Computed values

With DFT-r2SCAN, we obtain for AlBe2Cu (space group Fm-3m) a formation energy of 0.10 eV per atom.
With r²SCAN+rVV10, we obtain for BiCl3 (space group R-3) a formation energy of -1.19 eV per atom. In experiments on BiCl3 (phase not stated), the formation enthalpy is -379 kJ/mol (298 K).
Calculations on Li2O15Si7 (space group Aem2) with r²SCAN+rVV10 yield a formation energy of -2.96 eV per atom.
With DFT-r2SCAN, we obtain for NOScZn (space group P3m1) a formation energy of -1.99 eV per atom.
Calculations on Be2CuSc (space group R-3m) with DFT-r2SCAN yield a formation energy of -0.18 eV per atom.
With DFT-r2SCAN, we obtain for As2Ba2O7 (space group C2) a formation energy of -2.20 eV per atom.
Calculations on Ca3InAs3 (space group Pnma) with BEEF-vdW yield a formation energy of -0.99 eV per atom.
Calculations on CsI3V (space group Pm-3m) with r²SCAN+rVV10 yield a formation energy of -1.17 eV per atom.
Calculations on AuI (space group Cmme) with r²SCAN+rVV10 yield a formation energy of -0.03 eV per atom. In the lab, AuI (P42/ncm) shows a formation enthalpy of 0 eV/atom (298 K).
Calculations on BaMg2 (space group Fd-3m) with r²SCAN+rVV10 yield a formation energy of -0.09 eV per atom. In the lab, BaMg2 (β) shows a formation enthalpy of -6.3 kJ/mol.
Calculations on Sr2As (space group R-3m) with DFT-r2SCAN yield a formation energy of -1.05 eV per atom.
With DFT-r2SCAN, we obtain for Rb2Pd3Se4 (space group Fddd) a formation energy of -0.83 eV per atom.
With DFT-r2SCAN, we obtain for Al2Bi2O7Sr (space group C2/m) a formation energy of -2.44 eV per atom.
Calculations on Ba4PtS3 (space group P4/mmm) with DFT-r2SCAN yield a formation energy of -2.01 eV per atom.
With r²SCAN+U, we obtain for Li4MoO5 (space group P-1) a formation energy of -2.25 eV per atom.
Calculations on Na4O12Si5 (space group Ima2) with r²SCAN+rVV10 yield a formation energy of -2.79 eV per atom.
With DFT-r2SCAN, we obtain for FLuS (space group P4/nmm) a formation energy of -3.22 eV per atom.
Calculations on AlB4Mn2 (space group Immm) with DFT-r2SCAN yield a formation energy of -0.25 eV per atom.
With DFT-r2SCAN, we obtain for CoGeSc (space group P-62m) a formation energy of -0.67 eV per atom.
Calculations on KLiPtS3 (space group Cmcm) with DFT-r2SCAN yield a formation energy of -0.87 eV per atom.
Calculations on CuSe (space group F-43m) with DFT-r2SCAN yield a formation energy of -0.19 eV per atom. In experiments on CuSe (α, P63/mmc), the formation enthalpy is -39.5 kJ/mol (298.15 K, direct synthesis calorimetry).
Calculations on CaCu2Se4Sn (space group I222) with DFT-r2SCAN yield a formation energy of -0.71 eV per atom.
Calculations on Au2BiCaSr (space group Amm2) with DFT-r2SCAN yield a formation energy of -0.86 eV per atom.
Calculations on HO3RbSe (space group P-1) with DFT-r2SCAN yield a formation energy of -1.28 eV per atom.
Calculations on C15 HfZn2 (space group Fd-3m) with DFT-PBE yield a formation energy of -0.22 eV per atom.
Calculations on BiGeO6Sb (space group P312) with DFT-HSE06 yield a formation energy of -1.47 eV per atom.
With r²SCAN+rVV10, we obtain for CaTaN2 (space group P63/mmc) a formation energy of -1.45 eV per atom. In the lab, CaTaN2 (R-3m) shows a formation enthalpy of -1.668 eV/atom (powder, high-temperature oxide melt drop solution calorimetry).
Calculations on CaFeH6Mg (space group F-43m) with DFT-PBE yield a formation energy of -0.40 eV per atom.
With DFT-r2SCAN, we obtain for ReSi4V (space group F222) a formation energy of -0.35 eV per atom.
With r²SCAN+rVV10, we obtain for Br3CLi7 (space group P6/mmm) a formation energy of -0.61 eV per atom.
Calculations on AlGa2Ru2 (space group I4/mmm) with DFT-r2SCAN yield a formation energy of -0.49 eV per atom.
Calculations on Cr3O12Sc2 (space group R-3) with DFT-r2SCAN yield a formation energy of -2.41 eV per atom.